First-principles data

ordered W₀.₅Mo₀.₅VSe₄ [Cm], ε_biax = -1.6% in the (100) plane / r2SCAN+D3(BJ) / lattice constant a: 12.95 Å / lattice constant b: 3.255 Å / lattice constant c: 11.27 Å / density: 7.162 g/cm³ / mean distance to the nearest neighbour: 2.467 Å / shortest distance from V to its first shell of neighbours: 2.411 Å
CO2 [P42/mnm] / optB88-vdW / volume: 13.7 Å³ per atom; vs measured: CO2 (Pa-3): volume 14.82 Å³/atom (150 K, diffraction)
Gd2S3-type Y₂O₃, ε_biax = +0.8% in the (001) plane / r2SCAN (remark: doubtful) / hole mass (harmonic mean over directions): 1.344 m_e
Fe-Ag-Ga compound Fe₂AgGa₃ [P4/mmm], opposite spins on successive (100) layers / PBEsol / magnetic moment: 0.00 μB per atom
vanadium molybdenum carbide V₅MoC₄ [P4/m] / v2-sregTM / density of states within about 0.2 eV of the Fermi level: 0.484 states/eV per atom
silver indium fluoride Ag₂InF₅ [Cmcm], ε_biax = +1% in the (010) plane / HSE06 / theoretical smallest direct gap: 3.111 eV
LaCuO3 [Pm-3m] / TM / density of states within about 0.2 eV of the Fermi level: 0.227 states/eV per atom
indium sulfide In₃S₄ [Cmmm] / r2SCAN / volume: 22.8 Å³ per atom; vs measured: In3S4 (Fd-3m): volume 22.02 Å³/atom (diffraction)
CH3N3O2Se [P-1] / rVV10 (remark: without LO-TO splitting) / highest zone-center phonon: 3096 cm⁻¹
CsCuCoS2 [I-4m2], +4.5% uniaxial strain along [001] / MACE-MPA-0 (machine-learned potential) / energy relative to the unstrained cell: 5.816 meV/atom / uniaxial stress, positive in tension: 1.926 GPa
TiSHI [R3m] / r2SCAN+D3(BJ) / formation energy: -0.97 eV per atom
titanium zirconium carbide Ti₃ZrC₃ [Cmcm] / MACE-MPA-0 (machine-learned potential) / shear modulus (Hill average): 124.7 GPa / Young's modulus (Hill average): 309.9 GPa / Poisson's ratio (Hill average): 0.242 / longitudinal speed of sound in a polycrystal: 8.352 km/s / transverse speed of sound in a polycrystal: 4.870 km/s / elastic Debye temperature: 698.2 K